crystal, space group, system, functional, remark, result, measured
RhRuZr2, Amm2, -, optPBE-vdW, doubtful: the cell and its end members may not have kept one structure, ZrRh–ZrRu mixing energy (Cmcm endmembers as reference) -19.51 meV per atom, -
Al2GaN2P, P3m1, "neutral vacancy on the N sublattice (next to 1 Al and 3 Ga), calculated in a cell of 24 atoms", LDA, -, D(E) averaged from about 0.4 eV below to about 0.4 eV above E_F 0.170 states/eV per atom, -
Ru5Rh4Pt, Pm, "neutral Ru-on-Rh antisite (next to 2 Pt, 6 Rh and 4 Ru), 40-atom cell", PBEsol, -, D(E) averaged from about 0.4 eV below to about 0.4 eV above E_F 1.133 states/eV per atom, -
InNiCu2, P4/nmm, -, HSE06, -, calculated band gap E_g 0.00 eV, -
cadmium hafnate, R-3, -, DSH, -, median optical transition energy 11.20 eV, -
Al3GaIn4N8, P3m1, "B incorporated on the Al sublattice (site 3 of 3), on 1 of 9 sublattice sites", PBEsol, -, substitution energy E_sub 3.14 eV, -
MnNb4Ta3, P4/mmm, "(110) face, film thickness 11.3 Å", HSE06, doubtful: it includes the strain energy of another functional's geometry, surface energy σ 2.53 J/m^2, -
Mg2STe, R3m, "neutral Mg vacancy (next to 1 S and 3 Te), 64-atom cell", vdW-DF-cx, "doubtful: the moment doesn't fit the electron count, so bands are partly filled on this k-mesh", net spin magnetic moment per cell 1.69 μB; largest atomic spin magnetic moment 0.229 μB, -
chalcopyrite CuBS2, -, "As incorporated on the Cu sublattice, 6.25% As substitution", HSE06, -, calculated widest DOS gap near the Fermi level E_F 1.762 eV; calculated highest occupied to lowest unoccupied eigenvalue gap 1.762 eV, "undoped CuBS2 (I-42d): band gap = 3.61 eV (powder, UV-Vis diffuse reflectance)"
KScSe2, P-3m1, "(10-10) surface, 13.6 Å film", N12-SX, -, calculated band gap E_g 2.65 eV, -
Nb6Ta2Ti, C2/m, "(001) face, film thickness 20.1 Å", PBEsol, -, work function φ 3.97 eV, -
AlPd4Sc5, P4/mmm, -, r2SCAN, -, formation energy from the elements -0.84 eV/atom, -